DFT results

compound, symmetry, case, method, remark, result, experimental value
BC35N2, Cm, -, r2SCAN+rVV10, -, formation energy 0.0 eV/atom, -
SrLa₄O₇ (strontium lanthanum oxide), No. 12, -, DFT-HSE06, -, calculated band gap 4.2 eV, -
Ba3Y2MoO9, P-1, -, DFT-r2SCAN, -, density 5.96 g/cm³; cohesive energy 6.21 eV/atom, -
Sc₂Hf₃Pt₃Cu₂Sn₅, No. 5, -, DFT-r2SCAN, -, formation energy -0.9 eV/atom, -
Bi12RuO20, I23, -, DFT-r2SCAN, -, density 9.08 g/cm³; energy above competing phases 41 meV/atom; cohesive energy 3.98 eV/atom, -
calcium pyrovanadate, No. 2, -, r2SCAN+rVV10, -, bulk modulus 75 GPa, -
fergusonite gadolinium orthotantalate (110), No. 15, "atoms: as cut, against: SiC", DFT-r2SCAN, -, semilocal ionisation energy 4.20 eV; semilocal electron affinity -0.37 eV; barrier for electrons from cubic SiC without a hybrid 4.85 eV; barrier for holes from cubic SiC without a hybrid -1.99 eV; limiting barrier from cubic SiC without a hybrid -1.99 eV, -
NaLiCd₂Al₂F₁₂, No. 149, -, DFT-HSE06, -, calculated band gap 7.4 eV, -
FeOsAl₄ intermetallic, No. 141, -, DFT-r2SCAN, -, volume 13 Å³/atom, -
LiSn₂Te₃ (lithium tin telluride), No. 71, (101)-oriented surface, r2SCAN+rVV10, -, surface energy 0.4 J/m2, -
Mg₂GeSeBrCl₃, No. 164, S substituting for Cl, "the study of a defect (r2SCAN+rVV10, against HSE06's band edges, with one trapped carrier's self-interaction removed)", -, "defect's formation energy in mid-gap, under the growth that favours it -0.01 eV", -
BiRhS (bismuth rhodium sulfide), No. 14, -, DFT-r2SCAN, -, calculated least direct gap 0.44 eV, -
gallium(III) arsenate, No. 33, -, DFT-r2SCAN, -, volume 17 Å³/atom, "GaAsO4 (P3121): volume 13.63 Å³/atom (293 K, diffraction)"
TiRh6Be5, Cmmm, -, DFT-r2SCAN, -, shear modulus 106 GPa; Young's modulus 275 GPa, -
Ba₅(BO₃)₃Br, No. 4, -, r2SCAN+rVV10, -, bulk modulus 61 GPa, -
Ti₄Ag₂SiC₂, No. 194, -, DFT-r2SCAN, -, shear modulus 83 GPa; Young's modulus 208 GPa, -
Pa₄N₅Te₃, No. 63, -, DFT-r2SCAN, -, volume 20 Å³/atom, -
La₄Si₂O₈NF, No. 4, -, DFT-r2SCAN, -, formation energy -3.4 eV/atom, -
Hf₅Nb₁₃Sn₈C₁₂ (hafnium niobium tin carbide), No. 10, spin polarisation off, DFT-r2SCAN, -, cohesive energy 6.73 eV/atom; states at Fermi level 0.543 per eV per atom, -
Cu2MgSiTe4, Pc, interstitial H, "the study of a defect (r2SCAN+rVV10, against HSE06's band edges)", -, "defect's formation energy in mid-gap, under the growth that favours it 1.43 eV", -
Na₂Yb₉Sn₃O₄ (sodium ytterbium tin oxide), No. 65, -, r2SCAN+rVV10, -, calculated band gap 0.0 eV, -
InAlTe2, C2/c, -, DFT-HSE06, -, calculated least direct gap 0.74 eV; calculated band gap with spin-orbit coupling 0.64 eV, -
Rb₂PtSe₂ (rubidium platinum selenide), No. 71, -, "the study of doping limits (r2SCAN+rVV10, against HSE06's band edges)", -, p-type doping limit above the valence-band top -1.69 eV; n-type doping limit below the conduction-band bottom 0.10 eV; higher doping limit 0.10 eV, -
MgHfAs2, R-3m, -, DFT-r2SCAN, -, magnetic moment 0.0 μB/atom, -
NiBe₃ intermetallic, No. 225, "(331)-oriented surface, spin polarisation off", DFT-r2SCAN, perhaps lowered by a distortion, surface energy 2.3 J/m2, -
Ge₃SbN₃S₃, No. 173, -, r2SCAN+rVV10, -, volume 19 Å³/atom, -
InGeAsO₆, No. 102, -, r2SCAN+rVV10, -, volume 10 Å³/atom, -
Ca₄HfTi₃O₁₂ (calcium hafnium titanium oxide), No. 14, "ion: O, by: vacancy, directions: 3", "HSE06 (on a learned potential's structures, which DFT didn't relax again where its forces were small, with any size correction from that potential's own relaxations, and in HSE06's lattice)", -, "migration barrier for O by vacancies in all three directions, by HSE06 0.55 eV", -
Rb₃NaSrCl₆ (rubidium sodium strontium chloride), No. 167, -, r2SCAN+rVV10, -, magnetic moment 0.0 μB/atom, -
ZnBeGe2N4, Pc, Ga on Ge's site, "the study of a defect (r2SCAN, against HSE06's band edges, with one trapped carrier's self-interaction removed)", -, "defect's formation energy in mid-gap, under the growth that favours it 0.75 eV", -
Pd₅In₈ intermetallic, No. 221, -, DFT-r2SCAN, -, formation energy -0.5 eV/atom, -
PbCuO₂ (lead copper oxide), No. 74, -, DFT-HSE06, -, largest atomic moment 0.70 μB; magnetisation 0.00 T; lead of parallel spins over the best other order -42 meV per magnetic atom, -